Simulation summary

At the PBEsol level, CuAlCl4 [Cmmm] (at 6 GPa) shows a volume per atom of 18 A^3/atom. When CuAlCl4 (Pna21) at ambient pressure is measured, the volume is 25.06 Å³/atom (293 K, diffraction).
According to PBEsol, NaBS2 [P2_1/c] (+2.25% biaxial strain parallel to (001)) (remark: doubtful) has a conduction-band effective mass of 1.06 m₀.
At the PBEsol level, GaAlO3 [Cm] (+2.25% biaxial strain in the (001) plane) shows a strain-induced change in total energy of 10.67 meV/atom and a half-trace of the in-plane stress tensor (compression negative) of 7.836 GPa.
At the PW91 level, ordered Ge0.25Si0.75 [P3m1] (+2.4% biaxial strain parallel to (0001)) (remark: without LO-TO splitting) shows an ω_max(Γ) of 458 cm-1. As measured, Ge0.25Si0.75 (diamond-type random alloy, Fd-3m) has a highest zone-centre phonon of 502 cm⁻¹ (film, 300 K, Raman scattering).
At the PBEsol level, SrPdGa3 [Cmcm] shows a density of electronic states g(E) within roughly 0.2 eV on either side of the Fermi level of 0.305 states/eV per atom.
According to SevenNet-l3i5 (machine-learned potential), LaGe2TaO8 [I-4m2] has a volume per atom of 13 A^3/atom.
At the revPBE+D3(BJ) level, AgBiSeTe [R3m] ((11-20) in-plane biaxial strain of +2.4%, no out-of-plane cell relaxation) shows a hole effective mass (harmonic mean over directions) of 0.284 m₀, a strain-induced change in total energy of 6.843 meV/atom and a half-trace of the in-plane stress tensor (compression negative) of 1.417 GPa.
At the PBEsol level, Mn2ZrTiO6 [R3] shows a conduction-band effective mass of 2.21 m₀.